Simulation summary

dimanganese phosphide (Mn2P) (space group P-62m), spins ferromagnetic / GGA-PBE / a: 6.077 Å / c-axis length: 3.261 Å / crystal density: 6.729 g/cm³ / average nearest-neighbor distance ⟨d_NN⟩: 2.323 Å [experiment: Mn2P (C22 (Fe2P type), P-62m): a = 6.07, c = 3.45 Å; Mn2P (Fe2P type, P-62m): density = 6.32 g/cm³]
Cr3MnSe4 (space group P2/m), +3.6% uniaxial strain along [100] / GGA-PBEsol / a: 6.107 Å / unit-cell parameter b: 3.543 Å / c-axis length: 6.140 Å / crystal density: 6.585 g/cm³ / average nearest-neighbor distance ⟨d_NN⟩: 2.535 Å / shortest bond length from Se to its first coordination sphere: 2.512 Å
Bi4S3Te3, sheet / GGA-PBE / a: 4.244 Å / unit-cell parameter b: 7.363 Å / average nearest-neighbor distance ⟨d_NN⟩: 2.890 Å / vertical height h between the lowest and highest atoms: 7.364 Å
Y3Sc2AlN6 (space group P3m1), -2% biaxial strain in the (0001) plane / GGA-PBE / a: 3.235 Å / c-axis length: 16.19 Å / crystal density: 5.293 g/cm³ / average nearest-neighbor distance ⟨d_NN⟩: 2.281 Å / shortest bond length from Y to its first coordination sphere: 2.366 Å / longest Y–neighbour distance in the first coordination sphere: 2.377 Å
InAlN2 (space group R3m), at 8 GPa / GGA-PBEsol / a: 3.250 Å / c-axis length: 16.19 Å / crystal density: 5.712 g/cm³ / average nearest-neighbor distance ⟨d_NN⟩: 1.927 Å / avg. NN distance at the N site (4 neighbors): 2.006 Å
In2B2N3As (space group Cm), at 5 GPa / GGA-PBE / a: 12.05 Å / unit-cell parameter b: 3.300 Å / c-axis length: 5.536 Å / crystal density: 6.129 g/cm³ / average nearest-neighbor distance ⟨d_NN⟩: 1.744 Å / shortest bond length from As to its first coordination sphere: 2.110 Å
Ga2Al4PAs5 (space group P3m1) / GGA-PBEsol / a: 3.978 Å / c-axis length: 19.64 Å / crystal density: 4.029 g/cm³ / average nearest-neighbor distance ⟨d_NN⟩: 2.432 Å
TaNbO5 (space group Pmn21) / GGA-PBEsol / a: 3.834 Å / unit-cell parameter b: 3.901 Å / c-axis length: 12.96 Å / crystal density: 6.066 g/cm³ / average nearest-neighbor distance ⟨d_NN⟩: 1.885 Å / shortest bond length from Nb to its first coordination sphere: 1.802 Å
Rb4V2O7 (space group C2/m) / PBE+U / a: 10.83 Å / unit-cell parameter b: 6.581 Å / c-axis length: 7.660 Å / cell angle beta (conventional cell): 102.3 degrees
Pb2ZrSnO6 (space group Amm2), -0.75% biaxial strain in the (100) plane / GGA-PBEsol / a: 4.149 Å / unit-cell parameter b: 8.148 Å / c-axis length: 8.241 Å / crystal density: 8.587 g/cm³ / average nearest-neighbor distance ⟨d_NN⟩: 2.131 Å / shortest bond length from O to its first coordination sphere: 1.991 Å
Mo2WO9 (space group P-3m1), at 5 GPa / GGA-PBEsol / a: 5.326 Å / c-axis length: 6.522 Å / crystal density: 5.386 g/cm³ / average nearest-neighbor distance ⟨d_NN⟩: 1.881 Å / shortest bond length from W to its first coordination sphere: 1.887 Å / longest W–neighbour distance in the first coordination sphere: 1.887 Å
monoclinic tungstia (space group P2_1/c), -2% uniaxial strain along [010] / GGA-PBEsol / a: 7.582 Å / unit-cell parameter b: 7.348 Å / c-axis length: 7.705 Å / crystal density: 7.176 g/cm³ / average nearest-neighbor distance ⟨d_NN⟩: 1.811 Å / shortest bond length from W to its first coordination sphere: 1.784 Å [experiment: WO3 (monoclinic, P21/c): a = 7.297, b = 7.528, c = 7.68 Å (powder, P21/n setting, XRD Rietveld refinement, on the paper's own axes); unstrained WO3 (monoclinic, P21/c): density = 7.2 g/cm³]
VOBr, sheet / GGA-PBE / a: 3.441 Å / unit-cell parameter b: 3.796 Å / average nearest-neighbor distance ⟨d_NN⟩: 2.151 Å / vertical height h between the lowest and highest atoms: 5.446 Å / shortest bond length from V to its first coordination sphere: 1.966 Å / longest V–neighbour distance in the first coordination sphere: 2.125 Å
magnesium monosulfide (MgS) (space group P6_3mc), -3% biaxial strain in the (0001) plane / GGA-PBEsol / a: 3.881 Å / c-axis length: 26.68 Å / crystal density: 2.151 g/cm³ / average nearest-neighbor distance ⟨d_NN⟩: 2.414 Å / shortest bond length from Mg to its first coordination sphere: 2.412 Å / longest Mg–neighbour distance in the first coordination sphere: 2.437 Å [experiment: unstrained MgS (cubic, Fm-3m): density = 2.68 g/cm³ (298 K)]
NbW3S5Se3 (space group Pm), +2.25% biaxial strain in the (001) plane / PBE+D3(BJ) / a: 5.726 Å / unit-cell parameter b: 3.307 Å / c-axis length: 12.21 Å / crystal density: 7.483 g/cm³ / average nearest-neighbor distance ⟨d_NN⟩: 2.462 Å / shortest bond length from Nb to its first coordination sphere: 2.452 Å
Pt4GeSi3 (space group Pm) / GGA-PBE / a: 5.710 Å / unit-cell parameter b: 3.659 Å / c-axis length: 6.032 Å / crystal density: 12.35 g/cm³ / average nearest-neighbor distance ⟨d_NN⟩: 2.446 Å / cell angle beta (conventional cell): 90.20 degrees